Simulation summary

formula, symmetry, case, measured, theory, remark, result
MnCu2Al Heusler alloy, Fm-3m, -, "ordered moment = 4 μB (Heusler, for Mn)", TM, -, density of states within about 0.2 eV of the Fermi level 0.324 states/eV per atom; mean Fermi velocity 7.659 10⁵ m/s; spin polarisation near the Fermi level 1.07 %; largest spin moment on one atom 3.438 μB
Y2O2Te, P-3m1, -, -, GGA-PBEsol, -, lowest optical phonon at the zone centre (negative if imaginary) 114.3 cm⁻¹
Pt2Au3, R-3m, biaxially strained by -1% in the (0001) plane, -, optB86b-vdW, -, density of states within about 0.2 eV of the Fermi level 0.450 states/eV per atom
MgHgS2, P3m1, "ε_[1-100] = +1.5%, uniaxial", -, r²SCAN+D3(BJ), -, volume 24.1 Å³/atom
LiLuS2, P-3m1, -, -, WC, -, mean electron effective mass 0.50 m_e
GaAl2P3, I-4m2, pressure: 2 GPa, -, GGA-PBEsol, -, lowest optical phonon at the zone centre (negative if imaginary) 105.0 cm⁻¹; mean lattice thermal conductivity at 300 K 39.95 W/(m K); lattice thermal conductivity across the c axis at 300 K 44.29 W/(m K); mean lattice thermal conductivity at 300 K with a single isotope of each element 40.76 W/(m K)
BaAlInSe2Te2, Ama2, -, -, HSE, -, computed band gap 2.55 eV
LaYCN2O2, P3m1, -, -, GGA-PBEsol, -, computed smallest direct gap 3.857 eV
Ca3NF3, Pm-3m, -, -, r²SCAN, -, volume 15.7 Å³/atom
Cd2HgZnTe4, Pmm2, -, -, PET-OMAD-S (machine-learned potential), without LO-TO splitting, highest zone-center phonon frequency 175 cm-1
rock-salt ScN, -, "ε_[111] = +4.5%, uniaxial", "ScN (Fm-3m): highest zone-centre phonon = 340.7 cm⁻¹ (film, spectroscopic ellipsometry)", DFT-LDA, without LO-TO splitting, highest zone-center phonon frequency 298 cm-1
SrAg2Cu, R3m, -, -, MACE-MPA-0 (machine-learned potential), -, bulk modulus 39 GPa
GaAl3As3Sb, P3m1, -, -, DFT-LDA, -, formation energy -0.32 eV/atom
Hg2Br3I, Cm, -, -, HSE06+D3, -, lowest optical phonon at the zone centre (negative if imaginary) 10.64 cm⁻¹
Sr2AuCoSi2, P-4m2, -, -, GGA-PBEsol, not the ground state, volume 22.6 Å³/atom
MnRh2, C2/m, -, -, PBEsol+DMFT, not the ground state, computed band gap 0.00 eV
TiRhSi, P6_3/mmc, -, -, r²SCAN, -, "resistivity times mean free path, ρλ (along c) 4.105 10⁻¹⁶ Ω m²"
rutile GeO2, P4_2/mnm, "ε_biax = -2.25% in the (110) plane, all other strains zero", "unstrained GeO2 (rutile-type, P42/mnm): highest zone-centre phonon = 873 cm⁻¹ (300 K, micro-Raman spectroscopy)", GGA-PBEsol, without LO-TO splitting, highest zone-center phonon frequency 879 cm-1
YScCTe, P-3m1, -, -, DFT-LDA, -, density of states within about 0.2 eV of the Fermi level 0.265 states/eV per atom
YScAg2, P4/mmm, -, -, GGA-PBEsol, -, density 6.847 g/cm³; mean distance to the nearest neighbour 3.020 Å; mean distance from Y to its 8 nearest neighbours 3.020 Å; mean distance from Sc to its 8 nearest neighbours 3.020 Å
CsMg4P3, P4/mmm, -, -, GGA-PBEsol, without LO-TO splitting, highest zone-center phonon frequency 357 cm-1
Ag2LaSi2, P4/mmm, -, -, HSE, -, formation energy -0.43 eV/atom
SrNi2Si2, I4/mmm, -, -, MACE-MPA-0 (machine-learned potential), -, formation energy -0.56 eV/atom
In3GaS3Se3, R3, -, -, SevenNet-l3i5 (machine-learned potential), -, bulk modulus 62 GPa